DFT results

* monoclinic TeO2 in C2: optB88-vdW volume 15.4 A^3/atom [experiment: TeO2 (P41212): volume = 14.66 Å³/atom (diffraction)]
* orthorhombic ordered Si0.5Ge0.5O2 in Pnc2: r2SCAN+D3(BJ)-ATM volume 8.3 A^3/atom
* SrCuZn2In in Imm2: r2SCAN volume 21.1 A^3/atom
* trigonal BaSrZn2Si2 in P-3m1: r2SCAN+SOC volume 25.3 A^3/atom